{"compound": "Ge2Si5C", "space_group": "#82", "system": "Mg on the Si site (MgSi) (next to 4 Si), 1 in 20", "method": "r2SCAN", "cell parameter a [Å]": 5.210, "c lattice constant [Å]": 10.57, "mean dopant-site bond length (CN = 4) [Å]": 2.520, "per-atom volume change ΔV/V_0 [%]": 1.797}
{"compound": "ordered HgS0.5Te0.5", "space_group": "#160", "system": "Se on the Te site (SeTe), 1 in 7", "method": "PBEsol", "cell parameter a [Å]": 4.364, "c lattice constant [Å]": 21.48, "mean dopant-site bond length (CN = 4) [Å]": 2.655, "per-atom volume change ΔV/V_0 [%]": -1.391}
{"compound": "ordered Zr0.25Ti0.75O2", "space_group": "#8", "method": "PBEsol", "cell parameter a [Å]": 10.57, "lattice parameter b [Å]": 3.837, "c lattice constant [Å]": 7.649}
{"compound": "rock-salt titanium mononitride", "system": "P on the N site (PN), 1 in 16", "method": "PBEsol", "cell parameter a [Å]": 4.258, "mean dopant-site bond length (CN = 6) [Å]": 2.278, "per-atom volume change ΔV/V_0 [%]": 3.886}
{"compound": "InAl2P2As", "space_group": "#156", "method": "r2SCAN", "cell parameter a [Å]": 4.007, "c lattice constant [Å]": 9.887}
{"compound": "tantalum arsenide", "space_group": "#109", "method": "PBEsol", "cell parameter a [Å]": 3.432, "c lattice constant [Å]": 11.60, "mass density [g/cm3]": 12.44, "mean distance to the closest neighbouring atom [Å]": 2.597, "shortest interatomic distance [Å]": 2.597, "experiment": "a = 3.435, c = 11.641 Å (body-centered tetragonal)"}
{"compound": "ordered GaP0.4As0.6", "space_group": "#160", "system": "Si on the As site (SiAs) (site 2 of 3), 1 in 12", "method": "PBEsol", "cell parameter a [Å]": 3.929, "c lattice constant [Å]": 48.36, "mean dopant-site bond length (CN = 4) [Å]": 2.375, "per-atom volume change ΔV/V_0 [%]": -0.224}
{"compound": "CSi3", "space_group": "P3m1", "method": "PBEsol", "cell parameter a [Å]": 3.373, "c lattice constant [Å]": 5.905, "mass density [g/cm3]": 2.747, "mean distance to the closest neighbouring atom [Å]": 2.023, "shortest interatomic distance [Å]": 1.916}
{"compound": "molybdenum diboride", "system": "(11-20)-oriented film, about 11 Å thick", "method": "PBEsol", "cell parameter a [Å]": 3.278, "lattice parameter b [Å]": 5.225, "mean distance to the closest neighbouring atom [Å]": 1.939, "thickness d from the bottommost to the topmost atom [Å]": 9.182}
{"compound": "ordered Hf0.5Ti0.5N", "space_group": "#47", "system": "under +0.5% of biaxial strain in the (100) plane ({110} on the underlying cubic axes)", "method": "PBEsol", "cell parameter a [Å]": 3.082, "lattice parameter b [Å]": 3.111, "c lattice constant [Å]": 4.389}
{"compound": "Zn2SSe", "space_group": "P3m1", "system": "Al substituting for Zn (next to 1 S and 3 Se), 1 in 18", "method": "r2SCAN", "cell parameter a [Å]": 3.924, "c lattice constant [Å]": 6.400, "mean dopant-site bond length (CN = 4) [Å]": 2.365, "per-atom volume change ΔV/V_0 [%]": 1.053}
{"compound": "Mg3CuO4", "space_group": "#221", "method": "PBEsol", "cell parameter a [Å]": 4.198}
{"compound": "ordered Al0.75Ga0.25Sb0.5As0.5", "space_group": "#42", "method": "PBE", "cell parameter a [Å]": 8.455, "lattice parameter b [Å]": 8.473, "c lattice constant [Å]": 11.97}
{"compound": "α-zirconium monosilicide", "system": "Al on the Si site (AlSi), under -1.6% of biaxial strain in the (001) plane, 6.25% Al", "method": "PBEsol", "cell parameter a [Å]": 6.837, "lattice parameter b [Å]": 3.715, "c lattice constant [Å]": 5.343, "mean dopant-site bond length (CN = 9) [Å]": 2.716, "per-atom volume change ΔV/V_0 [%]": 0.491}
{"compound": "tantalum diselenide", "space_group": "#194", "method": "PBE+D3(BJ)", "cell parameter a [Å]": 3.422, "c lattice constant [Å]": 12.68, "experiment": "a = 3.436 Å (2H (C27))"}
{"compound": "D0a Cu3Al", "method": "r2SCAN", "cell parameter a [Å]": 4.191, "lattice parameter b [Å]": 5.133, "c lattice constant [Å]": 4.484, "mass density [g/cm3]": 7.492, "mean distance to the closest neighbouring atom [Å]": 2.561, "shortest interatomic distance [Å]": 2.557}
{"compound": "B1 zirconium mononitride", "system": "C on the N site (CN), 1 in 16", "method": "r2SCAN", "cell parameter a [Å]": 4.594, "mean dopant-site bond length (CN = 6) [Å]": 2.280, "per-atom volume change ΔV/V_0 [%]": 0.515}
{"compound": "ordered PtS0.5Se1.5", "system": "two-dimensional crystal", "method": "r2SCAN", "cell parameter a [Å]": 3.659, "lattice parameter b [Å]": 6.339, "mean distance to the closest neighbouring atom [Å]": 2.455, "thickness d from the bottommost to the topmost atom [Å]": 2.710, "mean nearest-neighbour (NN) distance of platinum for a coordination number of 6 [Å]": 2.482}
{"compound": "NiAs-type vanadium phosphide", "method": "PBEsol", "cell parameter a [Å]": 3.094, "c lattice constant [Å]": 6.270, "mass density [g/cm3]": 5.234, "mean distance to the closest neighbouring atom [Å]": 2.377, "shortest interatomic distance [Å]": 2.377, "experiment": "a = 3.18, c = 6.22 Å (NiAs type), density 4.7 g/cm³ (hexagonal)"}
{"compound": "ordered Ti2Ta0.5Nb0.5Ru3", "space_group": "#107", "method": "PBE", "cell parameter a [Å]": 4.400, "c lattice constant [Å]": 18.68}
{"compound": "NaMnP", "space_group": "#129", "system": "S on the P site (SP), 25% S", "method": "PBE", "cell parameter a [Å]": 3.727, "c lattice constant [Å]": 7.195, "mean dopant-site bond length (CN = 4) [Å]": 2.309, "per-atom volume change ΔV/V_0 [%]": 0.054}
{"compound": "PdNi", "space_group": "#166", "system": "In on the Pd site (InPd), 12.5% In", "method": "PBEsol", "cell parameter a [Å]": 2.666, "c lattice constant [Å]": 12.62, "mean dopant-site bond length (CN = 12) [Å]": 2.657, "per-atom volume change ΔV/V_0 [%]": 2.041}
{"compound": "rhombohedral perovskite LAO", "method": "LDA", "cell parameter a [Å]": 5.309, "c lattice constant [Å]": 12.95, "mass density [g/cm3]": 6.742, "mean distance to the closest neighbouring atom [Å]": 2.002, "mean nearest-neighbour (NN) distance of lanthanum for a coordination number of 12 [Å]": 2.654, "experiment": "a = 3.79 Å (rhombohedrally distorted perovskite, pseudo-cubic cell), density 6.51 g/cm³ (rhombohedral perovskite)"}
{"compound": "Sn4S7Se", "space_group": "R3m", "system": "As substituting for S (site 2 of 3), 1 in 14", "method": "LDA", "cell parameter a [Å]": 7.314, "c lattice constant [Å]": 17.79, "mean dopant-site bond length (CN = 3) [Å]": 2.708, "per-atom volume change ΔV/V_0 [%]": 0.093}
{"compound": "rock-salt zinc(II) oxide", "method": "PBE", "cell parameter a [Å]": 4.330, "mass density [g/cm3]": 6.659, "mean distance to the closest neighbouring atom [Å]": 2.165, "shortest interatomic distance [Å]": 2.165, "experiment": "a = 4.28 Å (powder, energy-dispersive synchrotron X-ray diffraction), density 6.91 g/cm³ (rock salt)"}
{"compound": "MnPdNi6", "space_group": "#123", "system": "Zn on the Ni site (ZnNi) (next to 4 Mn and 8 Ni), 16.7% Zn", "method": "PBEsol", "cell parameter a [Å]": 3.613, "c lattice constant [Å]": 7.013, "mean dopant-site bond length (CN = 12) [Å]": 2.513, "per-atom volume change ΔV/V_0 [%]": 2.453}
{"compound": "Ta3VZr4C4N4", "space_group": "#156", "system": "W on the Ta site (W_Ta), 1 in 6", "method": "PBEsol", "cell parameter a [Å]": 6.059, "c lattice constant [Å]": 5.725, "mean dopant-site bond length (CN = 6) [Å]": 2.182, "per-atom volume change ΔV/V_0 [%]": -0.674}
{"compound": "C15 CaRh2", "system": "Pd on the Rh site (PdRh), 1 in 16", "method": "PBE", "cell parameter a [Å]": 7.573, "mean dopant-site bond length (CN = 6) [Å]": 2.717, "per-atom volume change ΔV/V_0 [%]": 0.384}
{"compound": "ordered LiTa0.5Nb0.5O3", "space_group": "#146", "system": "Hg on the Li site (HgLi) (site 2 of 2), 1 in 8", "method": "PBEsol", "cell parameter a [Å]": 5.222, "c lattice constant [Å]": 13.80, "mean dopant-site bond length (CN = 6) [Å]": 2.443, "per-atom volume change ΔV/V_0 [%]": 3.554}
{"compound": "ordered Sn0.5Si0.5O2", "space_group": "#65", "system": "F on the O site (FO) (next to 1 Si), under +0.8% of biaxial strain in the (001) plane ({001} on the underlying tetragonal axes), 12.5% F", "method": "PBEsol", "cell parameter a [Å]": 6.329, "lattice parameter b [Å]": 6.503, "c lattice constant [Å]": 3.335, "average distance from the dopant site to its nearest neighbor [Å]": 1.825, "per-atom volume change ΔV/V_0 [%]": 12.69}
{"compound": "CaHfO2F2", "space_group": "#160", "method": "PBEsol", "cell parameter a [Å]": 3.668, "c lattice constant [Å]": 18.54}
{"compound": "ordered Ga0.5Al0.5Sb", "space_group": "#156", "system": "Si on the Ga site (SiGa) (site 1 of 3), 16.7% Si", "method": "LDA", "cell parameter a [Å]": 4.326, "c lattice constant [Å]": 20.98, "mean dopant-site bond length (CN = 4) [Å]": 2.590, "per-atom volume change ΔV/V_0 [%]": 0.214}